rubidium silver iron fluoride (RbAg₃Fe₄F₁₂) (Pm) | PBE+U | average volume per atom: 14 Å³/atom
gallium aluminum phosphide (GaAlP₂) (P3m1) | DFT (r2SCAN) | modulus of rigidity (Hill average): 53.20 GPa | E_VRH: 133.1 GPa | stiffness matrix element C11: 167.0 GPa | stiffness matrix element C12: 57.55 GPa | stiffness matrix element C13: 39.49 GPa
cubic Laves phase Al₂Lu | SevenNet-l3i5 (machine-learned potential) | compression modulus: 84 GPa
SrTiO3 (P4mm) | DFT-PBE | relative energy E_rel (reference: Amm2 structure): 0.30 meV/atom
AlGaB₂N₄ (Pmm2) | HSE06@PBE | computed energy band gap: 3.8 eV
rutile titania, (001)-plane biaxial strain: +1.2% | GFN1-xTB (tight binding) | strain energy: 1.879 meV/atom | mean biaxial stress (tension positive): 2.634 GPa
indium scandium aluminum nitride (InSc₂AlN₄) (P4̄m2) | HSEsol | computed energy band gap: 2.8 eV
hafnium zirconium molybdenum silicide (HfZrMo₂Si₂) (Pmc2₁), (001)-plane biaxial strain: -1.6% | DFT (LDA) | density of states N(E) averaged over approximately E_F ± 0.4 eV: 0.467 states/eV per atom
AlGa₃N₃P (P3m1) | PET-OMAD-S (machine-learned potential) | stiffness matrix element C44: 66.46 GPa
PbSiS₃ (R3c), -2% [0001] uniaxial strain | DFT-PBEsol | average volume per atom: 26 Å³/atom
sellaite (magnesium fluoride), -4.5% [100] uniaxial strain | GW (G0W0 from PBE) | computed direct gap E_g,dir: 11.46 eV [measured: unstrained MgF2 (P42/mnm): optical gap = 11.8 eV (single crystal)]
demicheleite-(I) (bismuth sulfide iodide) | PBE+D3(BJ) | average volume per atom: 30 Å³/atom [measured: volume = 29.62 Å³/atom (diffraction)]